Simulation summary

r²SCAN gives NbWCN in #156 a density of electronic states g(E) within roughly 0.2 eV on either side of the Fermi level of 0.244 states/eV per atom and a Fermi-surface average of v_F of 3.911 10⁵ m/s.
WC gives Mg2Y in P63/mmc a density of electronic states g(E) within roughly 0.2 eV on either side of the Fermi level of 0.949 states/eV per atom.
Measurements on H2NiO2 (P-3m1) find an optical gap of 3.7 eV (approximate, p-type, discharged electrode material, optical absorption). B3LYP gives β-H2NiO2 (at 2 GPa) a computed band gap E_g of 4.58 eV.
LDA gives Zn3SeTe2 in #119 (-1.2% strain applied along the [001] axis) a hole effective mass (harmonic mean over directions) of 0.172 m0.
LDA predicts that TaNbRu2 in #123 has a density of electronic states g(E) within roughly 0.2 eV on either side of the Fermi level of 1.094 states/eV per atom and a Fermi-surface average of v_F of 4.584 10⁵ m/s.
GGA-PBE gives Na2SO in #157 a V/N of 18.0 A^3/atom.
GGA-PBEsol gives BaSrTa2O6 in #38 (+2.4% strain applied along the [100] axis) a uniaxial stress (tension positive) of 6.154 GPa.
GGA-PBE gives Sn4Ge2SeTe5 in #156 (biaxial ε_∥ = +3%, (0001) plane) a strain perpendicular to the (0001) plane of -3.163 %.
revPBE gives GaAlN2 in #156 a V/N of 11.4 A^3/atom.
PBE+D3(BJ) predicts that InGa3SeS3 in P3m1 (-3% uniaxial strain along [0001], other dimensions held) has a mean distance to the closest neighbouring atom of 2.420 Å, a minimum distance from In to its nearest neighbors of 2.492 Å and a maximum distance from In to its first-shell neighbors of 2.601 Å.
PET-MAD-S 1.6 (machine-learned potential) predicts that In5AlP6 in #115 (remark: without LO-TO splitting) has a maximum zone-center phonon frequency (no LO-TO splitting) of 416 cm^-1.
HSE06@PBE gives AlBN2 in P3m1 (-3% biaxial strain in the (0001) plane) a computed band gap E_g of 4.72 eV.
PET-OMat-S (machine-learned potential) predicts that Fe5Co3Pt2 in #123 has a V/N of 12.5 A^3/atom.
LDA predicts that BiSeCl in #62 has a density of 6.838 g/cm3, a mean distance to the closest neighbouring atom of 2.806 Å, an a-axis length of 7.207 Å, a unit cell dimension b of 3.981 Å and an average distance from the Cl site to its 2 nearest neighbors of 2.910 Å.
When MnS (Fm-3m) is measured, the volume is 17.82 Å³/atom (diffraction). r²SCAN predicts that MnS in #225 (remark: not the ground state) has a V/N of 17.8 A^3/atom.
In experiments on Ti3Hg (Pm-3n), the volume is 17.44 Å³/atom (diffraction). GGA-PBE predicts that A15 Ti3Hg in Pm-3n has a V/N of 17.5 A^3/atom.
GW (G0W0@PBE) gives HfSiC2 in R3m (+1.5% uniaxial strain along [1-100]) a computed minimum direct band gap of 1.745 eV.
GFN1-xTB (tight binding) gives TaNb3Se8 in #10 (biaxial ε_∥ = +0.5%, (100) plane) a density of electronic states g(E) within roughly 0.4 eV on either side of the Fermi level of 1.243 states/eV per atom, a total energy per atom referenced to zero strain of 0.494 meV per atom and an average in-plane stress (σ_xx + σ_yy)/2 (tensile > 0) of 0.638 GPa.
MACE-MPA-0 (machine-learned potential) predicts that coesite (SiO2) (biaxial ε_∥ = -1.5%, (001) plane) has a lowest optical phonon frequency at Γ (imaginary shown as negative) of 79.83 cm^-1.
When unstrained InGaP2 (phase not stated) is measured, the band gap is 1.8 eV. LDA gives InGaP2 in #115 (in the InGaAs2 lattice) (remark: doubtful: the gap is so narrow that the bands may be crossed or inverted) a computed band gap E_g of 0.09 eV.
GGA-PBE predicts that Mn6InGaC2 in #123 (+3% biaxial strain in (001), no Poisson relaxation) has a magnetization M of 1.27 Bohr magnetons per atom.
SevenNet-0 (machine-learned potential) gives MnFeNi in #156 a V/N of 10.6 A^3/atom.
r²SCAN gives SnSi4Ge11 in #6 (biaxial ε_∥ = +1%, (010) plane) a total energy per atom referenced to zero strain of 2.269 meV per atom and an average in-plane stress (σ_xx + σ_yy)/2 (tensile > 0) of 1.746 GPa.
Experiment gives Si3N4 (P63/m) a volume of 10.39 Å³/atom (150 K, diffraction). rSCAN gives β-Si3N4 a V/N of 10.3 A^3/atom.